Compound  Space group  System  Theory  Average volume per atom [Å³/atom]  observed
LiLaOS  No. 129  -  PBEsol  17.0  -
Y6C3Se2S  No. 12  at 4.5 GPa  r2SCAN  19.1  -
Al2SSe2  Imm2  -  PBEsol+D4  22.8  -
CdZn3Hg2S5Se  No. 8  -  r2SCAN+rVV10  22.6  -
ScCoMnGe2  No. 22  -  MACE-MPA-0 (machine-learned potential)  15.4  -
Ti2Au3Ag  No. 99  -  PBEsol  16.4  -
KNa2P  Pmmn  -  LDA  25.9  -
germanium dioxide  No. 72  -  HSE06  15.3  GeO2 (P42/mnm): volume 9.21 Å³/atom (diffraction)
Zn3AsI3  No. 6  -  r2SCAN  31.3  -
HfMo2N2  No. 71  -  HISS+SOC  11.7  -
LiZnBO3  No. 2  -  PBEsol  9.9  -
La4Se3O4  No. 38  -  LDA  20.0  volume 21.19 Å³/atom (diffraction)
ZrTiNi2Ge4  No. 99  at 5 GPa  PBEsol  14.5  -
ZrTi3N2  No. 38  -  PBEsol  13.0  -
MgAuF4  No. 14  -  HSE06  12.9  -
RbBiO2  C2/c  -  LDA  19.5  -